Simulation summary

[PBE0@PBE] Hf5SiN8 (space group I-4): calculated minimum direct energy gap = 3.410 eV
[revPBE] SnSi3C4 (space group Amm2): calculated minimum direct energy gap = 1.340 eV
[HSE03] InGaTe2 (space group P-6m2): calculated minimum direct energy gap = 0.787 eV
[HSE06@PBE] KZnP (space group P6_3/mmc), +2% equibiaxial strain in (0001), other strain components zero: calculated minimum direct energy gap = 1.542 eV
[DFT-LDA] K2NiF4-type Ba2ZrS4, -1% equibiaxial strain in (001): calculated minimum direct energy gap = 0.417 eV
[PW91] gallium telluride, 2D sheet, +1.5% in-plane uniaxial strain perpendicular to the shortest lattice vector: calculated minimum direct energy gap = 1.532 eV
[GGA-PBE] MgZnSi2N4 (space group Pc), +1% equibiaxial strain in (001): calculated minimum direct energy gap = 3.702 eV
[HSE06@PBE] InGaAl2N4 (space group P3m1): calculated minimum direct energy gap = 2.279 eV
[r²SCAN] Zr4SSe7, sheet: calculated minimum direct energy gap = 0.868 eV
[mBJ] Ca2SnTiO6 (space group P4/mmm): calculated minimum direct energy gap = 3.562 eV
[HSE06@PBE] AlB3N4 (space group Imm2), under 1.5 GPa: calculated minimum direct energy gap = 4.615 eV
[DFT-LDA] Zr3TiSe8 (space group Pmm2): calculated minimum direct energy gap = 0.248 eV
[HSE06@PBE] CaMgS2 (space group R-3m): calculated minimum direct energy gap = 4.881 eV
[HSE] magnesium silicon nitride (space group P3m1), +1% equibiaxial strain in (0001): calculated minimum direct energy gap = 2.617 eV; vs lab value: MgSiN2 (Pna21): smallest direct gap 6.35 eV (film, optical transmittance)
[HSE06@PBE] HAlO2 (space group Pa-3): calculated minimum direct energy gap = 7.330 eV
[mBJ] MgZn4S4Se (space group R3m), -1.2% biaxial strain in the (0001) plane: calculated minimum direct energy gap = 3.114 eV
[HSE06+D3(BJ)] CdZnSi2O6 (space group R3): calculated minimum direct energy gap = 4.684 eV
[GW (G0W0@PBE)] ZrPtS4 (space group P2/m), -3% biaxial strain in the (100) plane: calculated minimum direct energy gap = 1.366 eV
[GW (G0W0@PBE)] SnSi2C3 (space group P3m1), -2% equibiaxial strain in (0001): calculated minimum direct energy gap = 2.566 eV
[r²SCAN] SnSeTe, 2D sheet, both in-plane lattice constants changed by +2.4%: calculated minimum direct energy gap = 0.805 eV
[r²SCAN+D3(BJ)-ATM+SOC] GaAl2Sb3 (space group P3m1), +2.4% equibiaxial strain in (10-10): calculated minimum direct energy gap = 0.538 eV
[r²SCAN] sodium niobate (space group R3m): calculated minimum direct energy gap = 3.861 eV; vs lab value: NaNbO3 (Pbcm): smallest direct gap 4.45 eV (295 K, spectroscopic ellipsometry)
[GW (G0W0@PBE)] zirconium titanate (space group Pc): calculated minimum direct energy gap = 4.761 eV; vs lab value: ZrTiO4 (alloy, Pbcn): band gap 3.65 eV (diffuse reflectance at room temperature)
[HSE] In3GaN4 (space group P3m1), +1.6% uniaxial strain along [0001], other dimensions held: calculated minimum direct energy gap = 0.731 eV